According to r2SCAN+rVV10, trigonal ordered MoSe$_{0.5}$Te$_{1.5}$ (space group P3m1, no. 156) (uniaxial [11$\bar{2}$0] strain of +2%) (remark: without LO-TO splitting) has a highest optical phonon frequency at Γ of 316 cm⁻¹. At the GFN1-xTB (tight binding) level, hcp ruthenium (remark: without LO-TO splitting) shows a highest optical phonon frequency at Γ of 200 cm⁻¹. At the PBEsol level, trigonal SrAl$_{2}$Si$_{2}$ (space group P$\bar{3}$m1, no. 164) (uniaxial [0001] strain of +2%) (remark: without LO-TO splitting) shows a highest optical phonon frequency at Γ of 368 cm⁻¹. According to LDA, a two-dimensional (2D) nanosheet of InTe (indium monotelluride) (strained -2% along both in-plane axes) (remark: without LO-TO splitting) has a highest optical phonon frequency at Γ of 218 cm⁻¹. According to LDA, zinc-blende gallium phosphide (space group F$\bar{4}$3m, no. 216) ((110) biaxial strain, ε = -1%) (remark: without LO-TO splitting) has a highest optical phonon frequency at Γ of 377 cm⁻¹. Experiment gives unstrained GaP (zinc blende, F-43m) a highest zone-centre phonon of 367 cm⁻¹ (Raman spectroscopy). At the PBE level, trigonal Pb$_{3}$Zn$_{3}$TeS$_{2}$Se$_{3}$ (space group P31m, no. 157) (remark: without LO-TO splitting) shows a highest optical phonon frequency at Γ of 281 cm⁻¹. At the Stillinger-Weber (force field) level, cubic cadmium telluride (space group F$\bar{4}$3m, no. 216) (remark: without LO-TO splitting) shows a highest optical phonon frequency at Γ of 170 cm⁻¹. Experiment gives it a highest zone-centre phonon of 141 cm⁻¹ (Raman scattering). According to PBEsol, a two-dimensional (2D) nanosheet of HfSeTe (strained +1.5% along both in-plane axes) (remark: without LO-TO splitting) has a highest optical phonon frequency at Γ of 204 cm⁻¹. According to LDA, hexagonal-diamond germanium ((0001) biaxial strain, ε = +3.6%) (remark: without LO-TO splitting) has a highest optical phonon frequency at Γ of 285 cm⁻¹. Experiment gives unstrained Ge (4-layer polytype, P63/mmc) a highest zone-centre phonon of 299 cm⁻¹ (powder, Raman). According to MACE-MPA-0+D3(BJ) (machine-learned potential), tetragonal KNa$_{2}$AgO$_{2}$ (space group I4mm, no. 107) (remark: without LO-TO splitting) has a highest optical phonon frequency at Γ of 508 cm⁻¹. According to revPBE+D3(BJ), zinc-blende InAs (space group F-43m) (-2% biaxial strain in the (001) plane) (remark: doubtful: the smearing may have much effect on the result; without LO-TO splitting) has a highest optical phonon frequency at Γ of 223 cm⁻¹. As measured, unstrained InAs (F-43m) has a highest zone-centre phonon of 215 cm⁻¹ (polycrystal, far-infrared reflectivity). According to PET-OMAD-S (machine-learned potential), Ge11Si (space group Cm) (remark: without LO-TO splitting) has a highest optical phonon frequency at Γ of 374 cm⁻¹. According to PBEsol, trigonal Al$_{3}$As$_{2}$Sb (space group P3m1, no. 156) (remark: without LO-TO splitting) has a highest optical phonon frequency at Γ of 367 cm⁻¹. According to PBE, rock-salt SrSe (space group Fm-3m) (remark: without LO-TO splitting) has a highest optical phonon frequency at Γ of 128 cm⁻¹. Measurements on it find a zone-centre TO phonon of 141 cm⁻¹. At the PBE level, layered hexagonal aluminum nitride (uniaxial [0001] strain of -2.4%) (remark: without LO-TO splitting) shows a highest optical phonon frequency at Γ of 694 cm⁻¹. Experimentally, AlN (F-43m) has a highest zone-centre phonon of 646 cm⁻¹ (film, infrared spectroscopic ellipsometry). At the GFN1-xTB (tight binding) level, wurtzite boron phosphide (uniaxial [11$\bar{2}$0] strain of +1.5%) (remark: without LO-TO splitting) shows a highest optical phonon frequency at Γ of 783 cm⁻¹. When unstrained BP (zinc blende, F-43m) is measured, the highest zone-centre phonon is 794 cm⁻¹ (300 K, Raman scattering). According to PBE, rutile germanium dioxide (space group P4$_{2}$/mnm, no. 136) (uniaxial [001] strain of +1%) (remark: without LO-TO splitting) has a highest optical phonon frequency at Γ of 782 cm⁻¹. Measurements on unstrained GeO2 (rutile-type, P42/mnm) find a highest zone-centre phonon of 873 cm⁻¹ (300 K, micro-Raman spectroscopy). At the PET-OMat-S (machine-learned potential) level, orthorhombic Ni$_{4}$Pd (space group Immm, no. 71) (remark: without LO-TO splitting) shows a highest optical phonon frequency at Γ of 256 cm⁻¹. According to MACE-MPA-0 (machine-learned potential), rhombohedral Li$_{2}$Pd$_{3}$SN$_{8}$ (space group R$\bar{3}$m, no. 166) (remark: without LO-TO splitting) has a highest optical phonon frequency at Γ of 521 cm⁻¹. At the Stillinger-Weber (force field) level, hexagonal ordered Hg$_{0.5}$Cd$_{0.5}$Te (space group P6$_{3}$mc, no. 186) (remark: without LO-TO splitting) shows a highest optical phonon frequency at Γ of 198 cm⁻¹. At the PET-OMAD-S (machine-learned potential) level, orthorhombic Li$_{3}$BiO$_{4}$ (space group Pmn2$_{1}$, no. 31) (remark: without LO-TO splitting) shows a highest optical phonon frequency at Γ of 633 cm⁻¹. According to MACE-MPA-0 (machine-learned potential), hexagonal CoAgCu$_{2}$ (space group P6/mmm, no. 191) (remark: without LO-TO splitting) has a highest optical phonon frequency at Γ of 310 cm⁻¹. At the MACE-MPA-0 (machine-learned potential) level, trigonal Li$_{2}$RhAlO$_{4}$ (space group P$\bar{3}$m1, no. 164) (remark: without LO-TO splitting) shows a highest optical phonon frequency at Γ of 871 cm⁻¹. According to MACE-MPA-0 (machine-learned potential), cubic MgIn$_{4}$P$_{4}$O (space group P$\bar{4}$3m, no. 215) (remark: without LO-TO splitting) has a highest optical phonon frequency at Γ of 393 cm⁻¹. At the PET-MAD-S 1.6 (machine-learned potential) level, trigonal ordered Sn$_{0.5}$Si$_{0.5}$C (space group P3m1, no. 156) (lattice fixed to that of PbSiC$_{2}$) (remark: without LO-TO splitting) shows a highest optical phonon frequency at Γ of 790 cm⁻¹. At the GFN1-xTB (tight binding) level, beta-Sn (space group I41/amd) (-1.6% uniaxial strain along [110]) (remark: without LO-TO splitting) shows a highest optical phonon frequency at Γ of 212 cm⁻¹. When unstrained Sn (β-Sn, I41/amd) is measured, the highest zone-centre phonon is 132.5 cm⁻¹ (Γ5 mode, neutron scattering). According to PET-MAD-S 1.6 (machine-learned potential), tetragonal TlInBi$_{2}$ (space group P4/mmm, no. 123) (remark: without LO-TO splitting) has a highest optical phonon frequency at Γ of 81 cm⁻¹. According to PBE, cubic SrTiO3 (space group Pm-3m) (+2.4% biaxial strain in the (110) plane) (remark: without LO-TO splitting) has a highest optical phonon frequency at Γ of 503 cm⁻¹. In the lab, unstrained SrTiO3 (cubic perovskite, Pm-3m) shows a highest zone-centre phonon of 546 cm⁻¹ (earlier experimental reports). According to PBE, In6P5As (space group C222) (-1.6% biaxial strain in the (001) plane) (remark: without LO-TO splitting) has a highest optical phonon frequency at Γ of 321 cm⁻¹. According to PBEsol, Rb4HgP2 (space group R-3m) (remark: without LO-TO splitting) has a highest optical phonon frequency at Γ of 323 cm⁻¹. At the PET-MAD-S 1.6 (machine-learned potential) level, In2AuCl3 (space group P-3m1) (remark: without LO-TO splitting) shows a highest optical phonon frequency at Γ of 180 cm⁻¹. According to r2SCAN, rock-salt SrO (space group Fm-3m) (remark: without LO-TO splitting) has a highest optical phonon frequency at Γ of 217 cm⁻¹. As measured, it has a highest zone-centre phonon of 224.2 cm⁻¹ (TO mode).